* calcite-type SrCO3 in R-3c: DFT-PBEsol mass density 3.430 g/cc, average nearest-neighbour interatomic distance 1.538 angstrom, cell parameter a 5.206 angstrom, length of lattice vector c 18.27 angstrom, mean distance d_avg of the 6 nearest atoms from the Sr site 2.507 angstrom [lab value: SrCO3 (Pnma): density = 3.736 g/cm³]
* monoclinic HfSnS4 in P2_1/m: DFT-PBEsol mass density 5.799 g/cc, average nearest-neighbour interatomic distance 2.561 angstrom, cell parameter a 7.116 angstrom, length of lattice vector b 3.726 angstrom, length of lattice vector c 9.496 angstrom, β (conventional cell) 104.6 deg
* HfFe2 in Fd-3m: DFT-PBEsol mass density 11.82 g/cc, average nearest-neighbour interatomic distance 2.574 angstrom, cell parameter a 6.883 angstrom, mean distance d_avg of the 6 nearest atoms from the Fe site 2.434 angstrom [lab value: a = 7.028 Å (C15, 298 K)]
* face-centered cubic Au: DFT-PBE mass density 18.24 g/cc, average nearest-neighbour interatomic distance 2.938 angstrom, cell parameter a 4.155 angstrom, mean distance d_avg of the 12 nearest atoms from the Au site 2.938 angstrom [lab value: density = 19.3 g/cm³ (native gold), a = 4.08 Å (fcc)]